At the HSE06 hybrid DFT level, BiTeSe3 [P2_1/m] (under 1 GPa) shows a density of states within about 0.2 eV of the Fermi energy of 0.244 states/eV per atom.
According to HSE06 hybrid DFT, ScInN2 [P3m1] (-3.6% strain applied along the [0001] axis) has a theoretical bandgap energy of 1.7 eV.
At the SevenNet-l3i5 (machine-learned potential) level, TiCrIr6 [P4/mmm] shows a lowest zone-center optical phonon frequency (negative if imaginary) of 72.33 1/cm.
According to SG4, Cs6TeSO8F2 [F-43m] has a theoretical lowest direct bandgap of 2.348 eV.
At the r2SCAN meta-GGA level, Ta2Mo5 [R-3m] (+2% biaxial strain in the (10-10) plane) shows a theoretical bandgap energy of 0.0 eV.
According to MACE-MPA-0 (machine-learned potential), Ag5Pd5Sn2 [Pmm2] (Pmm2 order with 17% unlike pairs) has a ΔHf of -0.2 eV/atom.
According to WC, BaPbTa2O6 [P4/mmm] (+1% biaxial strain in the (001) plane) has a density of states within about 0.2 eV of the Fermi energy of 0.348 states/eV per atom.
According to DFT (PBEsol), Mn5Co6Zn [Cmmm] has a spin polarization near EF of 63.90 % and a maximum local spin moment of 2.744 μ_B.
According to HSE06 hybrid DFT, USn [I4_1/amd] (remark: doubtful: it relaxed to a cell whose proportions differ from the given one's by over 8%) has a total magnetic moment per atom of 1.6 μB/atom.
At the DFT (PBEsol) level, BaPbTe2 [P4/mmm] shows an elastic stiffness constant C33 of 90.50 GPa, an elastic stiffness constant C44 of 8.28 GPa, a Hill-averaged Poisson ratio of 0.288, a polycrystalline longitudinal sound velocity of 3.054 km s⁻¹, a shear sound speed (polycrystalline) of 1.667 km s⁻¹ and a Debye characteristic temperature from elastic data of 164.8 K.
At the HSE06 hybrid DFT level, Y6Ag4AlGa [C2/m] (+2.4% biaxial strain in the (010) plane) shows a mean atomic volume of 25 Å3/atom.
At the Stillinger-Weber (force field) level, Hg3Cd5S7Se [P3m1] shows a mean atomic volume of 25 Å3/atom.
At the OFR2 level, Nb3Au2 [I4/mmm] (+3% strain applied along the [001] axis) shows a mean atomic volume of 18 Å3/atom. When unstrained Nb3Au2 (I4/mmm) is measured, the volume is 17.34 Å³/atom (diffraction).
At the DFT (PBEsol) level, Zr3CO [R-3] (same cell size and shape as Zr3NO) shows a density of states within about 0.2 eV of the Fermi energy of 0.425 states/eV per atom.
According to r2SCAN meta-GGA, Mo3Mn2 [P4/mmm] (remark: doubtful) has a ΔHf of 0.2 eV/atom.
At the HSE06 hybrid DFT level, TaMo2B2 [P4/mbm] (biaxial ε∥ = +1.6%, (001) plane) shows a density of states within about 0.2 eV of the Fermi energy of 0.406 states/eV per atom and an average in-plane stress (tensile positive) of 9.981 GPa.